SrCu4TiO(PO4)4 (P4212): calculated and measured properties

Volume
- calculated, r2SCAN+U: 11.8 Å³/atom
- calculated, DFT (r2SCAN): 11.79 Å³/atom
- experiment: 11.76 Å³/atom (296 K, diffraction)